K3 O3 Tl1 (P21/c) | DFT-r2SCAN | formation energy: -1.2 eV/atom
Cs2 F6 Te1 (P31c) | DFT-HSE06 | net magnetic moment μ: 0.0 Bohr magnetons per atom
metacinnabar (HgS) | r²SCAN+rVV10 | theoretical electronic band gap: 0.0 eV [measured: HgS (F-43m): optical gap 0.54 eV (film, absorption edge from transmission and reflection)]
Ac2 Br2 Ge1 (R-3m) | r²SCAN+rVV10 | theoretical electronic band gap: 0.7 eV
Co3 Li2 O8 V1 (R-3m) | r²SCAN+U | volume per atom: 9 Å3/atom
Cr1 O4 Sb1 (I41md) | mBJ | theoretical minimum direct gap minus fundamental gap with the modified Becke–Johnson potential: 0.45 eV
beta′-TaRu | DFT-PBEsol | net magnetic moment μ: 0.0 Bohr magnetons per atom
NdMoBO6 (P21) | r²SCAN+rVV10 | formation energy: -2.8 eV/atom